{"compound": "Tl₃CuTeSe (110) surface", "space_group": "I2₁3, cubic", "method": "r²SCAN+rVV10", "remark": "perhaps lowered by a distortion", "surface formation energy [J m⁻²]": 0.12}
{"compound": "CuSbSe₂", "space_group": "P3m1, trigonal", "method": "r²SCAN+rVV10", "bulk elastic modulus [GPa]": 70}
{"compound": "ZnP₄", "space_group": "P2₁/c, monoclinic", "method": "HSE06 hybrid DFT", "computed direct band gap [eV]": 0.85}
{"compound": "NaBaTaReO₆", "space_group": "F-43m, cubic", "method": "GGA-PBEsol", "crystal density [g/cm3]": 8.27, "energy relative to competing phases [meV per atom]": 53, "DOS at EF [per eV per atom]": 0.11}
{"compound": "ordered Sr₀.₅Ca₁.₅PbSnPo₃Te (010) surface", "space_group": "Fmmm, orthorhombic", "method": "r2SCAN meta-GGA", "surface formation energy [J m⁻²]": 0.27}
{"compound": "CuW₂O₆", "space_group": "P1, triclinic", "method": "r2SCAN meta-GGA", "heat of formation [eV atom⁻¹]": -2.01}
{"compound": "MnBe2Sb", "space_group": "P3m1", "method": "r²SCAN+rVV10", "crystal density [g/cm3]": 5.47, "energy relative to competing phases [meV per atom]": 22, "cohesive energy (E_coh) [eV atom⁻¹]": 3.67, "DOS at EF [per eV per atom]": 0.19}
{"compound": "NiAl₂O₄", "space_group": "I-42d, tetragonal", "method": "r2SCAN meta-GGA", "heat of formation [eV atom⁻¹]": -2.71, "expt.": "NiAl2O4 (Fd-3m): formation enthalpy -1921 kJ/mol, or -2.844 eV/atom (298 K, Kubaschewski's thermochemical tables)"}
{"compound": "TlCuFe2Se2S2", "space_group": "I-4m2", "method": "r2SCAN meta-GGA", "computed direct band gap [eV]": 0.67}
{"compound": "Er2MnAl3", "space_group": "R-3m", "method": "r2SCAN meta-GGA", "bulk elastic modulus [GPa]": 83}
{"compound": "Bi₄Se₅", "space_group": "C2/m, monoclinic", "method": "r²SCAN+rVV10", "atomic volume [Å3/atom]": 30.1}
{"compound": "KAuO₂", "space_group": "Cmce, orthorhombic", "method": "r2SCAN meta-GGA", "bulk elastic modulus [GPa]": 44}